HSE06 predicts that NiAs-type MgS has a ρ of 2.658 g/cm3, a nearest-neighbor distance averaged over all atoms of 2.602 Å, a length of lattice vector a of 3.640 Å, a unit-cell parameter c of 6.138 Å and a smallest separation between any magnesium atom and another atom of 2.602 Å. Experiment gives MgS (cubic, Fm-3m) a density of 2.68 g/cm³ (298 K). r2SCAN gives monoclinic SbB₃N₄ (space group Cm) a ρ of 4.396 g/cm3, a nearest-neighbor distance averaged over all atoms of 1.549 Å, a length of lattice vector a of 9.385 Å, a cell length b of 2.635 Å, a unit-cell parameter c of 7.000 Å and an interaxial angle β in the conventional cell of 113.4 °. r2SCAN predicts that tetragonal V₄Mn (space group I4/m) has a ρ of 6.837 g/cm3, a nearest-neighbor distance averaged over all atoms of 2.486 Å, a length of lattice vector a of 6.593 Å, a unit-cell parameter c of 2.892 Å and an average of the 14 shortest interatomic distances from the V site of 2.710 Å. r2SCAN predicts that orthorhombic Al₆Pd₅Ni (space group Immm) has a ρ of 7.537 g/cm3, a nearest-neighbor distance averaged over all atoms of 2.579 Å, a length of lattice vector a of 4.273 Å, a cell length b of 6.054 Å, a unit-cell parameter c of 12.82 Å and an average of the 12 shortest interatomic distances from the Al site of 2.742 Å. r²SCAN+rVV10 predicts that monoclinic MoPt₂Se₆ (space group C2/m) has a ρ of 8.209 g/cm3, a nearest-neighbor distance averaged over all atoms of 2.527 Å, a length of lattice vector a of 12.69 Å, a cell length b of 3.694 Å, a unit-cell parameter c of 8.389 Å and an interaxial angle β in the conventional cell of 99.13 °. HSE06 gives Mg4Nb2O9 (space group P321) (P321 order with 50% unlike pairs) a ρ of 4.240 g/cm3, a nearest-neighbor distance averaged over all atoms of 1.931 Å, a length of lattice vector a of 5.218 Å and a unit-cell parameter c of 14.19 Å. r2SCAN predicts that AgCuAlInSe4 (space group I-4) has a ρ of 5.323 g/cm3, a nearest-neighbor distance averaged over all atoms of 2.467 Å, a length of lattice vector a of 5.779 Å, a unit-cell parameter c of 11.75 Å and an average of the 4 shortest interatomic distances from the Se site of 2.521 Å. r2SCAN gives orthorhombic PtCuPTe₂ (space group Cmc2₁) a ρ of 8.374 g/cm3, a nearest-neighbor distance averaged over all atoms of 2.486 Å, a length of lattice vector a of 3.987 Å, a cell length b of 17.34 Å, a unit-cell parameter c of 6.252 Å and an average of the 4 shortest interatomic distances from the Te site of 2.581 Å. r2SCAN predicts that monoclinic Mo₃Nb₇ (space group C2/m) has a ρ of 9.081 g/cm3, a nearest-neighbor distance averaged over all atoms of 2.759 Å, a length of lattice vector a of 13.39 Å, a cell length b of 4.632 Å, a unit-cell parameter c of 5.581 Å and an interaxial angle β in the conventional cell of 97.69 °. PBEsol gives double perovskite Ba₂CoWO₆ a ρ of 7.895 g/cm3, a nearest-neighbor distance averaged over all atoms of 2.131 Å, a length of lattice vector a of 8.021 Å and an average of the 6 shortest interatomic distances from the Co site of 2.073 Å. As measured, it has a = 8.103 Å (diffraction). PBEsol gives NdVO3 (space group Pm-3m) a ρ of 7.334 g/cm3, a nearest-neighbor distance averaged over all atoms of 2.060 Å, a length of lattice vector a of 3.804 Å and an average of the 12 shortest interatomic distances from the Nd site of 2.690 Å. Experiment gives it a = 3.89 Å (diffraction). Experiment gives NdVO3 (perovskite, Pnma) a density of 6.868 g/cm³ (from unit-cell volume). r²SCAN+rVV10 predicts that trigonal ZrSn₃S₇Te (space group P3m1) has a ρ of 4.588 g/cm3, a nearest-neighbor distance averaged over all atoms of 2.609 Å, a length of lattice vector a of 3.713 Å, a unit-cell parameter c of 24.23 Å and an average of the 6 shortest interatomic distances from the Zr site of 2.574 Å. r2SCAN gives orthorhombic Mn₅Cr (space group Cmmm) a ρ of 8.519 g/cm3, a nearest-neighbor distance averaged over all atoms of 2.362 Å, a length of lattice vector a of 3.899 Å, a cell length b of 11.83 Å, a unit-cell parameter c of 2.762 Å and an average first-shell bond length around the Mn site of 2.541 Å. r2SCAN predicts that tetragonal Ag₂VCl₅Br (space group I4mm) has a ρ of 3.294 g/cm3, a nearest-neighbor distance averaged over all atoms of 2.403 Å, a length of lattice vector a of 7.283 Å, a unit-cell parameter c of 9.956 Å and an average of the 12 shortest interatomic distances from the Ag site of 3.647 Å. r2SCAN predicts that rhombohedral La₂GaTe (space group R3̄m) has a ρ of 5.975 g/cm3, a nearest-neighbor distance averaged over all atoms of 3.189 Å, a length of lattice vector a of 4.380 Å, a unit-cell parameter c of 23.84 Å and a smallest separation between any gallium atom and another atom of 3.161 Å. r²SCAN+D3(BJ) predicts that C22H24Se4 (space group P-1) has a ρ of 1.928 g/cm3, a nearest-neighbor distance averaged over all atoms of 1.217 Å, a length of lattice vector a of 6.231 Å, a cell length b of 10.60 Å, a unit-cell parameter c of 15.86 Å and an average of the 2 shortest interatomic distances from the Se site of 1.897 Å.